First-principles data

When a (0001) slab of elemental bismuth-I (19.2 Å thick layer) is calculated with PBE, the calculated electronic band gap is 0.00 eV. As measured, bulk Bi (R-3m) has a smallest direct gap of 0.01 eV (semimetal, gap at L point, approximate).
We ran PBEsol on a (001) slab of caesium chloride (around 11 angstroms thick, outermost cesium swapped out for rubidium) and found that its calculated electronic band gap is 4.38 eV.
When the (010) surface of CoPt2Ni2 (Imm2) (7.2 Å film) is calculated with PBEsol, the work function is 5.26 eV.
When a neutral Sn vacancy ($\mathrm{V_{Sn}}$) (site 5 of 5) in MgO$_6$Sn$_5$ (Cm, monoclinic) (36-atom simulation cell) is calculated with LDA, the calculated widest band gap in the vicinity of the Fermi level is 0.839 eV and the calculated energy of the lowest unoccupied state relative to the highest occupied state is 0.000 eV.
When a (11$\bar{2}$0) slab of GeSeSnTe (R3m, rhombohedral) (6.3 Å thick layer) is calculated with PBEsol, the surface formation energy is 0.44 J/m2.
We ran r2SCAN+rVV10 on Hf2TiC3 (I4/mmm) and found that its electronic density of states near the Fermi level (within about 0.2 eV) is 0.123 states/eV per atom.
When a (110) slab of FHfN (F$\bar{4}$3m, cubic) (12.7 Å thick layer) is calculated with AM05, the conduction band minimum below the vacuum level is 1.46 eV.
When Mo$_4$S$_3$Se$_4$Te (Pm, monoclinic) is calculated with GLLB-SC, the average electron effective mass is 0.66 m₀.
We ran PBEsol on HfN$_3$Ti$_2$ (R32, rhombohedral) and found that its E$_f$ is -1.58 eV per atom.
When a neutral Zr-on-Hf antisite ($\mathrm{Zr_{Hf}}$) (site 2 of 2) in Hf$_4$N$_5$Zr (R$\bar{3}$m, rhombohedral) (30-atom simulation cell) is calculated with PBEsol, the mean outward relaxation of the nearest neighbours around the defect is 0.036 Å and the maximum atomic displacement in the host lattice is 0.038 Å.
When L12 Pd$_3$Ti (Pm$\bar{3}$m, cubic) is calculated with PBEsol, the lattice parameter a is 3.870 Å. Experimentally, it has a = 3.82 Å (diffraction).
We ran LDA on a Cd atom occupying an In lattice site ($\mathrm{Cd_{In}}$) (next to 1 Al and 3 Te) in AlInSeTe (P3m1, trigonal) (sublattice concentration 1/8) (remark: doubtful) and found that its calculated widest band gap in the vicinity of the Fermi level is 0.214 eV.
We ran PBE on a (010) slab of Si$_2$TaTi (Cmmm, orthorhombic) (11.4 Å thick layer) and found that its mean nearest-neighbour distance is 2.588 Å, its distance between the top and bottom atomic planes of the slab is 9.124 Å and its shortest interatomic distance d$_{min}$ is 2.559 Å.
When C54 titanium disilicide is calculated with PBE, the lattice parameter a is 4.806 Å, the b is 8.267 Å and the lattice constant c is 8.557 Å. In the lab, it shows a = 4.8, b = 8.27, c = 8.55 Å (quoted from Rosenkranz and Frommeyer, on the paper's own axes).
When the (100) surface of YScInN3 (C2/m) (4.9 Å film) is calculated with r²SCAN, the calculated electronic band gap is 0.00 eV.
We ran PBE+D3(BJ) on a sheet of InOBr (Pmmn) (2 layers) and found that its average electron effective mass is 0.30 m₀.